Calculated properties

When TiS₃ in Cmcm is calculated with HSE06+D3, the calculated band gap is 0.99 eV. As measured, TiS3 (P21/m) has a band gap of 1.0 eV.
We ran hybrid DFT (HSE06) on SnSi₄C₂Ge₃ in Imm2 and found that its calculated band gap is 0.00 eV.
We ran hybrid DFT (HSE06) on a (010) slab of alpha-OsP₄ in P2₁/c (9.3 Å thick layer) and found that its calculated band gap is 1.00 eV. In the lab, bulk OsP4 (r, CdP4 type, P21/c) shows a band gap of 0.4 eV (powder, 300 to 500 K, thermal gap, twice the resistivity activation energy, resistivity vs temperature).
When a (100) slab of VNb₅ in C2/m (14.5 Å thick layer) is calculated with hybrid DFT (HSE06), the calculated band gap is 0.00 eV.
We ran DFT (r2SCAN) on a (010) slab of SnWS₃Te in Imm2 (8.7 Å thick layer) and found that its calculated band gap is 0.31 eV.
When Pd2Au6Al in C2/m is calculated with hybrid DFT (HSE06), the calculated band gap is 0.00 eV.
We ran DFT (r2SCAN) on a (100) slab of InAgCa₂ in Pmma (10.5 Å thick layer) and found that its calculated band gap is 0.00 eV.
When a (101̄1) slab of AlGa₂La₄ in R3̄m (13.3 Å thick layer) is calculated with hybrid DFT (HSE06), the calculated band gap is 0.00 eV.
When InAu₂Tm₂ in P4/mbm is calculated with DFT-PBEsol, the calculated band gap is 0.00 eV.
When a (100) slab of Al₃CuPt₄ in Fmmm (9.9 Å thick layer) is calculated with SG4, the calculated band gap is 0.00 eV.
When a (110) slab of Ta₃HfSi₂ in Fmm2 (8.8 Å thick layer) is calculated with hybrid DFT (HSE06), the calculated band gap is 0.00 eV.
We ran HSE12 on a (110) slab of ordered InSe₀.₅S₀.₅ in Pmn2₁ (7.6 Å thick layer) and found that its calculated band gap is 1.66 eV.
When a (100) slab of Rh₂TiSi in I4/mmm (5.9 Å thick layer) is calculated with HSE12s+SOC, the calculated band gap is 0.00 eV.
We ran WC on Cu₃Fe₂Ni₃ in Cmmm and found that its calculated band gap is 0.00 eV.
We ran HISS on a (110) slab of YB₆ in Pm3̄m (11.5 Å thick layer) and found that its calculated band gap is 0.00 eV.
We ran optB88-vdW on a (100) slab of Ir₂LaGe₂ in P4/nmm (4.3 Å thick layer) and found that its calculated band gap is 0.00 eV. Experiment gives bulk Ir2LaGe2 (P4/nmm) a band gap of 0 eV (a metal, no gap).